DFT results

When SnSe (Pnma) is measured, the band gap is 0.83 eV (orthorhombic Pnma layered, 295 K, near-infrared absorption spectroscopy). LAK predicts that alpha-SnSe [Pnma] has a calculated electronic band gap of 0.99 eV.